Calculated properties

Task: estimate the HSE06 result for rhombohedral ordered HgI1.5Br0.5 [R3m, rhombohedral].
Answer: theoretical least direct gap 2.73 eV

Q: What does HSE06 give for orthorhombic Pt3Rb2Se4 [Fddd, orthorhombic]?
A: The theoretical least direct gap is 2.25 eV.

Q: What does HSE06 give for orthorhombic GaTeBr [Pnma, orthorhombic]?
A: The theoretical least direct gap is 3.02 eV.

Q: What does r²SCAN+U give for Na3Mn2O5 [P-1]?
A: The theoretical least direct gap is 1.59 eV.

Q: What does HSE06 give for tetragonal InLiSi2Se6 [I-42d, tetragonal]?
A: The theoretical least direct gap is 2.61 eV.

Q: What does HSE06 give for scheelite-type KIO4?
A: The theoretical least direct gap is 4.61 eV, the density is 3.56 g/cm³ and the energy above competing phases is 95 meV/atom.
When KIO4 (I41/a) is measured, the density is 3.618 g/cm³ (tetragonal, H0_4).

Q: What does HSE06 give for triclinic KSi3AsSe5 [P1, triclinic]?
A: The theoretical least direct gap is 2.50 eV.

Q: What does r²SCAN+U give for tetragonal FeO [I-4m2, tetragonal]?
A: The theoretical least direct gap is 0.96 eV.

Q: What does HSE06 give for tetragonal AuRbBr3 [I4/mmm, tetragonal]?
A: The theoretical least direct gap is 0.62 eV.

Task: estimate the HSE06 result for orthorhombic CuAgSe [Cmcm, orthorhombic].
Answer: theoretical least direct gap 0.69 eV

Task: estimate the HSE06 result for rhombohedral PtGeS [R3, rhombohedral].
Answer: theoretical least direct gap 2.03 eV

Task: estimate the HSE06 result for Cu2Zn2Al4Te9 [C2].
Answer: theoretical least direct gap 2.28 eV

Q: What does HSE06 give for rhombohedral BaTeO3 [R3m, rhombohedral]?
A: The theoretical least direct gap is 2.85 eV.
When BaTeO3 (P21/m) is measured, the smallest direct gap is 3.8 eV (powder, diffuse reflectance).

Q: What does r2SCAN give for orthorhombic Mn3CuNaSe4 [Pmm2, orthorhombic]?
A: The theoretical least direct gap is 1.58 eV.

Q: What does HSE06 give for orthorhombic Ac2HAsO2 [Imm2, orthorhombic]?
A: The theoretical least direct gap is 1.70 eV.

Task: estimate the HSE06 result for rhombohedral TiMgSb2O6 [R3, rhombohedral].
Answer: theoretical least direct gap 3.87 eV